Calculated properties

Formula, Space group, Theory, Volume [Å³ per atom], measured
GeP, No. 12, PET-OMAD-S+D3(BJ) (machine-learned potential), 18.6, "volume 20.75 Å³/atom (90 K, diffraction)"